Within r2SCAN+rVV10, Co2ScTaN4 (P-3m1) is found to have a net magnetization of 0.00 μB/atom. Within HSE06+D3, Lu2PbSe4 (No. 141) is found to have a ΔH_f of -1.59 eV per atom. Cs2MnP2O7 (Pmmn) was studied in r2SCAN+U, where its largest atomic magnetic moment equals 4.13 μB, its saturation magnetisation μ_0M_s equals 0.00 T and its FM stabilisation energy against the most favourable competing order equals -6 meV per magnetic atom. AuMgCsS2 (No. 67) was studied in r2SCAN meta-GGA, where its net magnetization equals 0.00 μB/atom. NiWB(150) (No. 63) (spin polarization neglected) was studied in r2SCAN meta-GGA, where its surface energy per unit area equals 2.91 J/m^2. Fe6Mn2Ti3Sc (No. 156) was studied in r2SCAN meta-GGA, where its mean atomic volume equals 13.8 A^3/atom. ScRb3Cl6 (No. 225) was studied in r2SCAN+rVV10, where its net magnetization equals 0.00 μB/atom. RuSi4P4 (No. 1) was studied in r2SCAN with spin-orbit coupling, where its r2SCAN+SOC band gap equals 1.64 eV. In the lab, it shows an optical gap of 1.9 eV (at an unstated temperature, by diffuse reflectance). Mg3LuRbSe5 (No. 160) was studied in GW (G0W0@r2SCAN), where its calculated energy gap equals 3.92 eV. CrZnF5 (No. 15) was studied in a study of an altermagnet's splitting in HSE06 (with r2SCAN's k-mesh correction) (remark: from a coarse k-mesh), where its HSE06 mean altermagnetic band splitting equals 0.019 eV. Within r2SCAN+rVV10, UNSe (P4/nmm) is found to have a ΔH_f of -1.67 eV per atom. Within r2SCAN+rVV10, LuTlO2 (No. 164) is found to have a mean atomic volume of 16.4 A^3/atom.